Simulation summary

| Compound | Symmetry | Functional | Remark | Result | experiment |
|---|---|---|---|---|---|
| Tl$_{5}$Te$_{2}$Cl | I4/mcm | r2SCAN+rVV10 | - | formation energy -0.6 eV per atom | formation enthalpy -377.1 kJ/mol, or -0.4885 eV/atom (298 K, EMF) |
| La2Ni2Se5 | Pnma | r2SCAN+rVV10 | - | formation energy -1.4 eV per atom | - |
| alpha-SnSe | Pnma | r2SCAN meta-GGA | - | volume 28 Å³ per atom | SnSe (Fm-3m): volume 27.27 Å³/atom (diffraction) |
| Tl$_{3}$In$_{2}$O$_{10}$H$_{5}$ | Pmn2$_{1}$ | r2SCAN+rVV10 | - | density 7.86 g/cm³; energy above competing phases 9 meV/atom; cohesive energy 3.84 eV/atom | - |
| FeSrAsO | P4/nmm | r2SCAN meta-GGA | - | formation energy -1.3 eV per atom | - |
| TeO$_{3}$ (010) surface | C2/c | r2SCAN meta-GGA | - | surface energy 0.4 J/m² | - |
| Sn$_{3}$Sc$_{5}$ | P6$_{3}$/mcm | r2SCAN meta-GGA | - | net magnetic moment 0.0 μB per atom | - |
| CeScH6 | Pmm2 | the learned potential PET-OMATPES, at its own relaxed structure and not DFT's | - | volume in a learned potential, at its own relaxed structure 8.48 Å³ per atom; formation energy in a learned potential, at its own relaxed structures -0.542 eV per atom; energy above rivals in a learned potential, at its own relaxed structures 74 meV per atom | - |
| CrCuO$_{4}$ | Cmcm | r2SCAN meta-GGA | - | net magnetic moment 0.0 μB per atom | - |
| Ir$_{5}$CaSi$_{3}$ | P2$_{1}$/m | r2SCAN meta-GGA | - | net magnetic moment 0.0 μB per atom | - |
| MgMn4Ge3 | P4/nmm | r2SCAN meta-GGA | the magnetic order is undecided | largest atomic moment 4.05 μB; magnetisation 0.00 T; size of the spin polarisation at Fermi level 0.00 %; lead of parallel spins over the best other order -73 meV per magnetic atom | - |
| GaFe$_{3}$Ti$_{3}$Si$_{2}$ | P-62m | r2SCAN meta-GGA | - | net magnetic moment 0.0 μB per atom | - |